Simulation summary

GW (G0W0 from PBE) run on ZrGeO4 (I41/a) finished: calculated direct band gap = 5.916 eV
SCAN run on Pd finished: mean density of states in a window of roughly ±0.2 eV centred on EF = 2.038 states/eV per atom, Fermi velocity averaged over the Fermi surface = 2.959 10⁵ m/s
GGA-PBEsol run on monoclinic LiFeS2O8 (C2/m), ε_biax = -0.75% in the (100) plane (remark: doubtful) finished: calculated band gap = 0.65 eV
PET-OMAD-S (machine-learned potential) run on rhombohedral GeSe finished: average volume per atom = 22.0 Å³ per atom; vs experiment: GeSe (Pnma): volume 22.57 Å³/atom (diffraction)
HSE06 run on tetragonal Hf4CrN5 (I4/m) finished: calculated band gap = 0.00 eV
rev-vdW-DF2 run on Se5S (P1) finished: average electron effective mass = 0.15 m_e
GGA-PBEsol run on triclinic SiO2 (P1), ε_biax = +1% in the (001) plane finished: calculated direct band gap = 5.670 eV; vs experiment: unstrained SiO2 (P42/mnm): optical gap 8.75 eV (single crystal, 290 K, optical absorption threshold)
GGA-PBE run on orthorhombic HfZr2GeO8 (Pmm2) finished: enthalpy of formation = -2.81 eV per atom
PET-OMat-S (machine-learned potential) run on cubic Ba2TiPbO6 (Fm-3m), -3.6% (001) biaxial strain, out-of-plane dimension fixed finished: energy relative to the unstrained structure = 41.12 meV per atom, half-trace of the in-plane stress tensor (compression negative) = -13.86 GPa
LDA run on SnZnO2 (P-4m2) finished: enthalpy of formation = -1.19 eV per atom
LDA run on monoclinic ordered Sn0.75Ge0.25O (Cm) (remark: doubtful: it includes the strain energy of another functional's geometry) finished: enthalpy of formation = -1.34 eV per atom
GGA-PBEsol run on rhombohedral ordered InGa0.5Al0.5O3 (R3), ε_biax = -1.5% in the (0001) plane finished: strain along the (0001) plane normal = 1.254 %
PET-OMAD-S (machine-learned potential) run on orthorhombic PdAu2In3 (Cmmm) (remark: doubtful: it relaxed to a cell whose proportions differ from the given one's by over 8%; without LO-TO splitting) finished: ω_max(Γ) = 195 cm⁻¹
GGA-PBEsol run on Cs2SnI6 double perovskite finished: calculated band gap = 0.20 eV
GGA-PBE run on tetragonal ordered ScVGe0.5Si0.5 (P4mm) finished: average volume per atom = 16.9 Å³ per atom
HSE06@PBE run on trigonal ordered AlTe0.5Se0.25S0.25 (P3m1) finished: calculated direct band gap = 2.035 eV
GW (G0W0 from PBE) run on zinc-blende GaAs (F-43m), +1.5% biaxial strain in the (001) plane finished: calculated band gap = 1.10 eV; vs experiment: unstrained GaAs (cubic, F-43m): band gap 1.42 eV (direct)
LDA run on TlGaSSe, 2D sheet (remark: doubtful) finished: EA = 4.74 eV
PET-OMat-S+D3(BJ) (machine-learned potential) run on W2Se3Te (Imm2) finished: bulk elastic modulus = 53 GPa
LDA run on wurtzite CdS (P63mc) finished: bulk elastic modulus = 64 GPa; vs experiment: bulk modulus 62.7 GPa (wurtzite)
r2SCAN+rVV10 run on ZnSe finished: average volume per atom = 22.5 Å³ per atom; vs experiment: volume 22.55 Å³/atom (diffraction)
SevenNet-l3i5+D3(BJ) (machine-learned potential) run on trigonal LaLuO3 (P3m1), -1.6% [0001] uniaxial strain finished: average volume per atom = 14.3 Å³ per atom
GGA-PBE run on LiPt2InF8 (I422) finished: average electron effective mass = 1.23 m_e
MACE-MPA-0 (machine-learned potential) run on tetragonal BaAl2HfO6 (P4/mmm) (remark: without LO-TO splitting) finished: ω_max(Γ) = 842 cm⁻¹